{"compound": "Ba2O2F2", "space_group": "#64", "method": "HSE06", "calculated band gap [eV]": 4.34}
{"compound": "weberite-type TaLa3O7", "method": "HSE06", "calculated band gap [eV]": 4.99, "experiment": "band gap = 4.6 eV (orthorhombic weberite)"}
{"compound": "GaY3O6", "space_group": "#36", "method": "an optimally tuned hybrid with spin-orbit coupling", "calculated band gap [eV]": 6.34, "experiment": "band gap = 5.49 eV (powder, UV-visible absorption)"}
{"compound": "Ga2Si2O7", "space_group": "#14", "method": "an optimally tuned hybrid with spin-orbit coupling", "calculated band gap [eV]": 7.51}
{"compound": "AuMg4Tl23Cl32", "space_group": "#65", "method": "HSEsol", "calculated band gap [eV]": 3.06}
{"compound": "PtCuAsS2", "space_group": "#36", "method": "HSE06", "calculated band gap [eV]": 0.43}
{"compound": "Ag2GeTe2S", "space_group": "Cmc21", "method": "HSE06+D3", "calculated band gap [eV]": 0.85}
{"compound": "BiTa3Nb8O28F4", "space_group": "Cmmm", "method": "HSE06", "calculated band gap [eV]": 3.37}
{"compound": "CuYTe2", "space_group": "#12", "method": "HSE06", "calculated band gap [eV]": 1.05, "experiment": "CuYTe2 (low-temperature trigonal, P-3m1): band gap = 0.6 eV (ceramic)"}
{"compound": "Cu3BSe4", "space_group": "#121", "method": "r²SCANh", "calculated band gap [eV]": 0.00}
{"compound": "Sr2Ca2As2O", "space_group": "I4/mmm", "method": "HSE06", "calculated band gap [eV]": 1.75}
{"compound": "SnGa2I8", "space_group": "#12", "method": "r²SCAN+rVV10", "calculated band gap [eV]": 2.02}
{"compound": "RbCuSe4", "space_group": "P212121", "method": "HSE06", "calculated band gap [eV]": 1.84}
{"compound": "SnGa2CdP4", "space_group": "#121", "method": "HSE06+D3", "calculated band gap [eV]": 1.86}
{"compound": "TiNi3Si2", "space_group": "C2/m", "method": "r2SCAN", "calculated band gap [eV]": 0.00}
{"compound": "BeZn3Te4", "space_group": "#215", "method": "HSE06", "calculated band gap [eV]": 2.77}